DFT results

1. tetragonal TaSi5Mo2Ru4 (#139): LDA heat of formation -0.47 eV/atom
2. hexagonal SrZn2Pd3 (#191): optB88-vdW heat of formation -0.68 eV/atom
3. Zn2Sn2AsSb3 (C2): SevenNet-l3i5 (machine-learned potential) heat of formation -0.10 eV/atom
4. tetragonal GeO2 (germania) (#87): r2SCAN heat of formation -1.75 eV/atom; vs experiment: GeO2 (P3121): formation enthalpy = -550 kJ/mol (298 K, thermochemical tables)
5. monoclinic ordered CuBS0.5Te1.5 (#5): optPBE-vdW heat of formation 0.04 eV/atom
6. triclinic ordered Mg0.2Cd0.8Se0.8S0.2 (#1): r2SCAN heat of formation -0.92 eV/atom
7. trigonal Nb2Ta4Mo3 (#164): LDA (remark: doubtful: it includes the strain energy of another functional's geometry) heat of formation -0.08 eV/atom
8. hexagonal Sc3Rh2In3 (#189): WC (remark: doubtful: it includes the strain energy of another functional's geometry) heat of formation -0.72 eV/atom
9. PtS2 (P63mc): r2SCAN+D3(BJ) heat of formation -0.51 eV/atom; vs experiment: PtS2 (P-3m1): formation enthalpy = -108.8 kJ/mol
10. monoclinic ordered CdS0.25Se0.75 (#6): HSE06 heat of formation -0.75 eV/atom
11. orthorhombic ordered Sc0.25Ga0.25Al0.5N (#65): WC (remark: doubtful: it includes the strain energy of another functional's geometry) heat of formation -1.36 eV/atom
12. rhombohedral YCd2SbO6 (#146): SevenNet-0 (machine-learned potential) heat of formation -1.90 eV/atom
13. trigonal FeCo4Pd (#156): AM05 (remark: doubtful: it includes the strain energy of another functional's geometry) heat of formation 0.12 eV/atom
14. monoclinic ordered In0.5Ga0.25Al0.25P0.75Sb0.25 (#8): HSE06 heat of formation -0.35 eV/atom
15. trigonal Sr2PdPtO6 (#149): PBEsol heat of formation -1.58 eV/atom
16. tetragonal Fr2NaH3 (#139): LDA+SOC heat of formation -0.16 eV/atom
17. monoclinic Ca3Pd6Sn2Pb (#12): PBEsol heat of formation -0.65 eV/atom
18. rhombohedral KGeH3 (potassium germyl) (#160): r2SCAN heat of formation -0.13 eV/atom
19. monoclinic NbIr (#10): HSE06 heat of formation -0.63 eV/atom
20. P4SeS (P-1): r2SCAN+D3(BJ) heat of formation -0.06 eV/atom
21. YTiPtPd (F-43m): vdW-DF2 heat of formation -0.81 eV/atom
22. orthorhombic CsH2I (#59): PBEsol+D3(BJ) heat of formation -1.10 eV/atom
23. wurtzite mercuric telluride: HSE06 (remark: doubtful: it includes the strain energy of another functional's geometry) heat of formation -0.27 eV/atom; vs experiment: HgTe (F-43m): formation enthalpy = -33.9 kJ/mol, or -0.176 eV/atom (298 K)
24. monoclinic Sc2S3 (scandium sesquisulfide) (#12): r2SCAN heat of formation -2.21 eV/atom; vs experiment: Sc2S3 (Fddd): formation enthalpy = -1171.5 kJ/mol (298 K)